Calculated properties

With PBE+D3(BJ), we obtain for alpha-Bi2Se3 (biaxial ε∥ = +1.6%, (0001) plane) (remark: without LO-TO splitting) an ω_max(Γ) of 173 1/cm. Experimentally, unstrained Bi2Se3 (R-3m) has a highest zone-centre phonon of 177.7 cm⁻¹ (4 K, Raman scattering).

Calculations on orthorhombic Pd3Au3Sn2 [Pmm2] (under 4 GPa pressure) with PET-OMat-S (machine-learned potential) yield a mean atomic volume of 17.3 Å3/atom.

With DFT-PBEsol, we obtain for TiVMnFe [P4mm] an average electron speed at the Fermi level of 3.490 10⁵ m/s.

Calculations on a nanosheet of In2GaAlSe6 (isotropic in-plane strain of +1.5%) with DFT-PBEsol yield a calculated energy band gap of 1.12 eV.

Calculations on MgSnN2 [R3m] with PET-OMAD-S+D3(BJ) (machine-learned potential) yield a lowest zone-center optical phonon frequency (negative if imaginary) of 120.4 1/cm.

With DFT-PBE, we obtain for NaRb3H4 [Pmmm] (+1% uniaxial strain along [010], other dimensions held) an electron effective mass of 0.49 mₑ.

Calculations on rhombohedral Na2NbOsO6 [R-3] with DFT-PBEsol yield a ΔHf of -1.96 eV per atom.

Calculations on cubic Cs2AgBiF6 [Fm-3m] with PET-OMAD-S (machine-learned potential) (remark: without LO-TO splitting) yield an ω_max(Γ) of 448 1/cm.

With GW (G₀W₀@PBE), we obtain for tetragonal TiO2 [P4_2/nmc] (at the lattice parameters of ZrO2) a calculated energy band gap of 2.77 eV. As measured, unstrained TiO2 (phase not stated) has a band gap of 3.05 eV (at T above 800 K).

Calculations on cubic TlPbI3 [Pm-3m] (under 4 GPa pressure) with DFT-PBE yield an electron effective mass of 0.11 mₑ.

With PET-OMAD-S (machine-learned potential), we obtain for orthorhombic La2Al3In [Pmm2] a mean atomic volume of 24.2 Å3/atom.

Calculations on CdFeO2 [P4/mmm] (at 3 GPa) with DFT-PBEsol yield a calculated energy band gap of 0.00 eV.